With SevenNet-l3i5 (machine-learned potential), we obtain for BCdCl2CsO3Zn (R3, rhombohedral) an energy of formation of -1.80 eV per atom. With DFT (LDA), we obtain for the (11-20) surface of NiAgAl3 (R3m) (8.5 Å film) a work function of 4.28 eV. Calculations on a (010)-oriented surface of B4Mo2NbV (Amm2, orthorhombic) (6.3 Å film) with DFT (r2SCAN) yield a work function of 4.28 eV. Experimentally, ScVO4 (I41/amd) has an optical gap of 3.49 eV (77 K, lowest band of the luminescence excitation spectrum). Calculations on scheelite scandium orthovanadate with DFT (LDA) yield a computed widest gap near the Fermi level of 2.378 eV and a computed gap between filled and empty levels of 2.378 eV. With DFT (r2SCAN), we obtain for zinc incorporated on the silver sublattice (ZnAg) in silver tetracyanoborate (P-43m, cubic) (25% Zn) a lattice constant a of 5.657 Å, a mean distance from the doped site to its 4 nearest neighbours of 1.950 Å and a change in volume per atom of -4.488 %. Calculations on hafnium incorporated on the molybdenum sublattice (HfMo) (15-fold site) in pentamolybdenum trisilicide (C2/c, monoclinic) (1 in 20) with MACE-MPA-0 (machine-learned potential) yield a substitution energy of -0.64 eV. With hybrid DFT (HSE06), we obtain for Ge substituting for Pd in delta-Pd2Al3 (P-3m1) (8.33% Ge) a density of states within about 0.4 eV of the Fermi level of 0.164 states/eV per atom. With PBEsol+DMFT, we obtain for molybdenum incorporated on the titanium sublattice (MoTi) (site 3 of 3) in Al2C4Ti3W3 (P3m1, trigonal) (16.7% Mo) a largest lasting moment of a d shell in the paramagnet of 0.093 μB and a largest instantaneous moment of a d shell of 1.724 μB. Calculations on a neutral bromine vacancy (VBr) in AuBr4K2 (P4/mmm, tetragonal) (28-atom cell, from the pure elements) with DFT (r2SCAN) yield a defect formation energy of 1.18 eV. Calculations on Co2Hf3Zr (Pmc21, orthorhombic) with DFT (r2SCAN) yield an energy of formation of -0.23 eV per atom. Calculations on S substituting for Si (site 2 of 2) in FeSi2 (Cmce) (1 in 16) with TASK yield a largest spin moment on one atom of 0.693 μB. With DFT (r2SCAN), we obtain for manganese incorporated on the copper sublattice (MnCu) in CuNaS3Zr (Cmcm, orthorhombic) (1 in 6) a net spin moment of the cell of 4 μB and a largest spin moment on one atom of 3.885 μB. Calculations on the (11-20) surface of InGa4P4As (R3m) (7.9 Å film) with DFT (r2SCAN) yield an ionization potential of 5.49 eV. Calculations on a (001)-oriented surface of N4ScZr4 (I4/m, tetragonal) (4.5 Å film) with DFT-PBEsol yield a work function of 2.63 eV. With DFT (r2SCAN), we obtain for a neutral gold-on-zinc antisite (AuZn) (next to 8 Au, 1 Ge and 5 Zn) in Au5GeZn4 (P4/mmm, tetragonal) (40-atom cell, from the pure elements) a defect formation energy of 0.33 eV. Calculations on Bi substituting for In in In3Te4 (P-43m) (1 in 12) with OFR2 yield a density of states within about 0.4 eV of the Fermi level of 0.342 states/eV per atom. Calculations on the (100) surface of V8Au (I4/mmm) (8.9 Å film) with DFT-PBEsol yield a surface energy of 3.05 J/m². Calculations on Pd3Te8 (R-3, rhombohedral) with HSE12s yield a density of states within about 0.4 eV of the Fermi level of 0.438 states/eV per atom. Measurements on CdP2 (phase not stated) find a band gap of 2.02 eV. Calculations on CdP2 (Pna21) with hybrid DFT (HSE06) yield a computed widest gap near the Fermi level of 2.110 eV and a computed gap between filled and empty levels of 2.110 eV. Calculations on the (001) surface of IrAsTe (P21/c) (12.4 Å film) with hybrid DFT (HSE06) yield a computed smallest direct gap of 0.758 eV. Calculations on the (010) surface of CoPt3Ni3 (Imm2) (7.2 Å film) with DFT (r2SCAN) yield a density of states within about 0.2 eV of the Fermi level of 0.929 states/eV per atom, a spin polarisation near the Fermi level of -63.10 % and a largest spin moment on one atom of 2.183 μB. Experiment gives undoped AgGaO2 (α, delafossite, R-3m) a band gap of 2.38 eV. Calculations on Fe substituting for Ga in α-AgGaO2 (R-3m) (1 in 13) with DFT-PBEsol yield a computed widest gap near the Fermi level of 0.427 eV and a computed gap between filled and empty levels of 0.427 eV. Calculations on PdSc6Si2 (P-62m, hexagonal) with hybrid DFT (HSE06) yield a computed band gap of 0.00 eV. Calculations on bismuth incorporated on the germanium sublattice (BiGe) (next to 3 Ge and 1 Si) in GeSi (Cmc21, orthorhombic) (1 in 18) with hybrid DFT (HSE06) (remark: doubtful: it includes the strain energy of another functional's geometry) yield a substitution energy of 1.44 eV. Calculations on titanium incorporated on the scandium sublattice (TiSc) in GaIn2N5Sc2 (Immm, orthorhombic) (1 in 6) with hybrid DFT (HSE06) yield a computed widest gap near the Fermi level of 1.039 eV, a computed gap between filled and empty levels of 0.627 eV, a net spin moment of the cell of 1 μB and a largest spin moment on one atom of 0.696 μB. With hybrid DFT (HSE06), we obtain for the (100) surface of TiWCu (P4/nmm) (6.3 Å film) a computed band gap of 0.00 eV. Calculations on a (101)-oriented surface of CaCu4Zn4 (I4/m, tetragonal) (11.4 Å film) with HSE03 yield a density of states within about 0.2 eV of the Fermi level of 0.379 states/eV per atom. Calculations on Al7PSb6 (I-4m2, tetragonal) with LDA (VWN) yield a computed widest gap near the Fermi level of 0.794 eV and a computed gap between filled and empty levels of 0.794 eV. With WC, we obtain for YZn6Zr5 (Immm, orthorhombic) a density of states within about 0.4 eV of the Fermi level of 0.707 states/eV per atom. With PBEsol+DMFT, we obtain for Si substituting for Ge in Fe6BGe2 (P-62m) (1 in 6) a largest lasting moment of a d shell in the paramagnet of 1.695 μB and a largest instantaneous moment of a d shell of 2.235 μB. With optB88-vdW, we obtain for P substituting for O in Li5AuO4 (C2/m) (1 in 16) a net spin moment of the cell of 1 μB and a largest spin moment on one atom of 0.594 μB. With DFT-PBEsol, we obtain for the (11-20) surface of Ta2Nb2CN3 (P-3m1) (6.1 Å film) a surface energy of 2.69 J/m².